Calculated properties

| crystal | symmetry | system | method | remark | result | expt. |
|---|---|---|---|---|---|---|
| AgPd3Zn2Si4 | #5 | - | HSE12 | - | density of states within about 0.4 eV of the Fermi level 0.219 states/eV per atom; energy of mixing from Pd2ZnSi2 and Ag2ZnSi2 in the C2/m structure -6.605 meV/atom | - |
| BaSrRhGe | R3m | (11-20) surface, 4.3 Å film | DFT (r2SCAN) | - | work function 2.5 eV | - |
| Nb8Ni | #139 | - | DFT (PBEsol) | without LO-TO splitting | highest zone-center phonon 217 cm-1 | - |
| Zr3TiC2Sn2 | #156 | neutral vacancy on the Zr sublattice (site 2 of 3), 32-site supercell, all Δμ = 0 relative to the elemental phases | DFT (PBEsol) | - | formation energy 4.5 eV | - |
| In2SbAsS6Se2 | P1 | - | r2SCAN+D3(BJ) | doubtful: it includes the strain energy of another functional's geometry | formation energy -0.4 eV/atom | - |
| Ni5Pt4 | #139 | - | PET-OMat-S (machine-learned potential) | - | shear modulus (Hill average) 80.97 GPa; Young's modulus (Hill average) 215.6 GPa; elastic constant C11 336.9 GPa; elastic constant C12 121.9 GPa; elastic constant C13 175.3 GPa; elastic constant C33 296.1 GPa | - |
| CoPtNi6 | #123 | - | DFT (PBEsol) | - | density of states within about 0.4 eV of the Fermi level 1.403 states/eV per atom; spin polarisation near the Fermi level -59.48 %; largest spin moment on one atom 1.821 μB | - |
| Na3YCl6 | #148 | - | PET-MAD-S 1.6+D3(BJ) (machine-learned potential) | - | volume 26 Å³/atom | Na3YCl6 (P21/c): volume = 25.23 Å³/atom (293 K, diffraction) |